First-principles data

MgHfN2 (#156) was studied in HISS, where its computed band gap equals 4.07 eV.
AlGa3Sb4 (P-43m) was studied in r2SCAN+rVV10, where its computed band gap equals 0.72 eV.
In experiments on unstrained InGaS3 (P61), the band gap is 2.73 eV (imaging spectroscopic ellipsometry). Within SG4, InGaS3 (Cmc21) (-1% uniaxial strain along [100]) is found to have a computed band gap of 1.81 eV.
MgCuNi2C (#123) was studied in LDA, where its computed band gap equals 0.00 eV.
Within HSE06+D3(BJ), AgH2N (#113) is found to have a computed band gap of 1.35 eV.
Within PBEsol, CaCo2Si2 (#139) (+2.4% biaxial strain in the (001) plane, other dimensions held) is found to have a computed band gap of 0.00 eV.
BaPdRhGe2 (#119) was studied in HSE06, where its computed band gap equals 0.00 eV.
Within PBEsol+DMFT, CaCoOS (#36) (+4.5% shear strain between [010] and [100]) is found to have a computed band gap of 2.72 eV.